PET-MAD-S 1.6 (machine-learned potential) run on Hf3CdC2 [P6_3/mmc] finished: mean atomic volume = 15.8 Å³ per atom
SevenNet-l3i5 (machine-learned potential) run on TaZrSe2 [P6_3/mmc] finished: mean atomic volume = 22.6 Å³ per atom
r2SCAN run on AlB2-type TiB2 [P6/mmm] finished: mean atomic volume = 8.5 Å³ per atom; vs measured: volume 8.55 Å³/atom (diffraction)
HSE06 run on Hg2Pb3S4Se [I-4m2] finished: mean atomic volume = 32.3 Å³ per atom
HSE12s run on BaYMn4P4 [P4/mmm], under 3 GPa pressure (remark: doubtful) finished: mean atomic volume = 19.6 Å³ per atom
PBEsol run on rhodium [R-3m], under 6 GPa pressure finished: mean atomic volume = 13.3 Å³ per atom; vs measured: Rh (Fm-3m) at ambient pressure: volume 13.75 Å³/atom (diffraction)
PET-OMat-S (machine-learned potential) run on Fe5Co2Ni [Cmm2], +1% [100] uniaxial strain finished: mean atomic volume = 11.4 Å³ per atom
PBEsol run on NbTaW4CN5 [Pm] finished: mean atomic volume = 10.3 Å³ per atom
PET-OMat-S (machine-learned potential) run on VZnHgGa [Pmma] finished: mean atomic volume = 16.4 Å³ per atom
PBEsol run on Ni8AuPdSn2 [P3m1] finished: mean atomic volume = 12.8 Å³ per atom
rVV10 run on CuFePb [P4/nmm] finished: mean atomic volume = 17.6 Å³ per atom
r2SCAN run on Ga3As2Sb [Immm] finished: mean atomic volume = 20.5 Å³ per atom
r2SCAN run on PtRhNiAl3 [P4mm], -2.4% [110] uniaxial strain finished: mean atomic volume = 13.1 Å³ per atom
PBEsol run on D019 MoCo3 finished: mean atomic volume = 11.1 Å³ per atom; vs measured: volume 11.69 Å³/atom (diffraction)
PBEsol run on MgCo2BiO6 [R3], (0001) plane strained biaxially by -3% finished: mean atomic volume = 9.7 Å³ per atom
r2SCAN run on ordered Ta0.25Nb0.75B [Pm-3m], +1.6% [110] uniaxial strain finished: mean atomic volume = 12.3 Å³ per atom
HSE06 run on LaAu6Si2 [P4/mmm] finished: mean atomic volume = 18.6 Å³ per atom
PET-OMAD-S+D3(BJ) (machine-learned potential) run on C7H11NO4 [P2_1], under 4 GPa pressure finished: mean atomic volume = 6.6 Å³ per atom; vs measured: C7H11NO4 (P21) at ambient pressure: volume 8.09 Å³/atom (100 K, diffraction)
mBEEF run on Mo3Al2 [P4/mbm] finished: mean atomic volume = 15.0 Å³ per atom
HSE06 run on MgGaF5 [C2/c] finished: mean atomic volume = 12.0 Å³ per atom
PBEsol run on Ba2MgHgAs4 [I-4m2] finished: mean atomic volume = 26.0 Å³ per atom
Stillinger-Weber (force field) run on Cd2Hg3Se2TeS2 [Pm], under 3 GPa pressure finished: mean atomic volume = 26.4 Å³ per atom
PBEsol run on HfTi3C2N2 [R-3m] finished: mean atomic volume = 10.2 Å³ per atom
PET-OMat-S (machine-learned potential) run on full-Heusler ZrCo2Ga [Fm-3m] finished: mean atomic volume = 13.9 Å³ per atom
PET-OMat-S (machine-learned potential) run on Co4Al3Ge [Pmmm], -3% [001] uniaxial strain finished: mean atomic volume = 11.7 Å³ per atom
r2SCAN run on hafnium silicate [F-43m], -2.4% [110] uniaxial strain finished: mean atomic volume = 22.8 Å³ per atom; vs measured: unstrained HfSiO4 (I41/amd): volume 10.73 Å³/atom (diffraction)
GFN1-xTB (tight binding) run on W [Cccm] finished: mean atomic volume = 17.4 Å³ per atom; vs measured: W (Im-3m): volume 15.85 Å³/atom (diffraction)
LDA run on RbRhS2 [R-3m] finished: mean atomic volume = 19.8 Å³ per atom
PBEsol run on Cd2SnZn2Te5 [Cc] finished: mean atomic volume = 32.1 Å³ per atom
PET-MAD-S 1.6 (machine-learned potential) run on HgZn5S5Se [P3m1], -2.4% [0001] uniaxial strain finished: mean atomic volume = 20.9 Å³ per atom
SCAN+rVV10 run on FePd2Ni [P2/m] finished: mean atomic volume = 13.2 Å³ per atom
r2SCAN run on CrPt12Zn3 [P4/mmm], (001) plane strained biaxially by -1% finished: mean atomic volume = 14.6 Å³ per atom